Co2SiGe (P4/mmm), +2% uniaxial strain parallel to [110]
functional: LDA
volume: 10.9 Å3/atom

GaAlBN3 (P3m1)
functional: LDA
volume: 9.1 Å3/atom

CuZr (Cm), -1% biaxial strain in the (001) plane
functional: GGA-PBEsol
volume: 16.8 Å3/atom

Zn8S7Se (Pm)
functional: PET-MAD-S 1.6+D3(BJ) (machine-learned potential)
volume: 19.7 Å3/atom

LiAlO2 (P4_12_12), (001) in-plane biaxial strain of -0.5%
functional: PET-OMAD-S (machine-learned potential)
volume: 10.4 Å3/atom
experiment: unstrained LiAlO2 (P41212): volume = 10.43 Å³/atom (345 K, diffraction)

Ga4SeS3 (P-3m1), ordered P-3m1 structure with 17% unlike-atom pairs
functional: PBE+D3(BJ)
volume: 22.5 Å3/atom

Rb2P3 (Fmmm)
functional: r²SCAN
volume: 32.2 Å3/atom
experiment: volume = 31.77 Å³/atom (diffraction)

PdAuAgSb (R-3m), at 5 gigapascals
functional: GGA-PBE
volume: 18.0 Å3/atom

h-BN (P63/mmc), +2% biaxial strain in the (0001) plane
functional: GFN1-xTB (tight binding)
volume: 9.5 Å3/atom
experiment: unstrained BN (P63/mmc): volume = 9.04 Å³/atom (diffraction)

ε-TiH2 (I4/mmm)
functional: GGA-PBE
volume: 7.2 Å3/atom
experiment: volume = 7.25 Å³/atom (diffraction)

WHfSi2 (Pmc2_1)
functional: GGA-PBE
volume: 15.7 Å3/atom

Ru11Mo (Pmm2), +2% uniaxial strain parallel to [100]
functional: GFN1-xTB (tight binding)
volume: 14.6 Å3/atom

MgSn5O6 (P4mm), (001) in-plane biaxial strain of +0.75%
functional: r2SCAN+D3(BJ)
volume: 17.4 Å3/atom

Na2HCl (R-3m), (0001) in-plane biaxial strain of +3%
functional: LDA
volume: 17.9 Å3/atom

Pb6SnS7 (R-3m), at 4.5 GPa
functional: GGA-PBE
volume: 24.9 Å3/atom

rock-salt NbN
functional: r²SCAN
volume: 10.7 Å3/atom
experiment: volume = 10.47 Å³/atom (diffraction)